With r2SCAN meta-GGA, we obtain for hexagonal In1 Pt1 (space group #194) a volume of 20.3 Å3/atom.
Calculations on tetragonal Co1 Ga2 Mg1 (space group #139) with r2SCAN meta-GGA yield a volume of 14.3 Å3/atom.
Calculations on PbMgTeO6 (space group P321) with r2SCAN meta-GGA yield a volume of 12.2 Å3/atom.
Calculations on triclinic Ag1 F6 Pt1 (space group #2) with r2SCAN meta-GGA yield a volume of 13.6 Å3/atom.
Calculations on tetragonal Li1 Mg1 Na1 Si1 Te4 (space group #82) with r2SCAN+rVV10 yield a volume of 31.4 Å3/atom.
With r2SCAN meta-GGA, we obtain for tetragonal Al10 Ca1 Ni8 (space group #123) (non-spin-polarized) a volume of 14.2 Å3/atom.
Calculations on karrooite (MgTi2O5) (space group Cmcm) with r2SCAN meta-GGA yield a volume of 11.3 Å3/atom. Experiment gives it a volume of 11.37 Å³/atom (diffraction).
Calculations on hexagonal B2 K1 La1 Na2 Pd6 (space group #191) with r2SCAN meta-GGA yield a volume of 18.6 Å3/atom.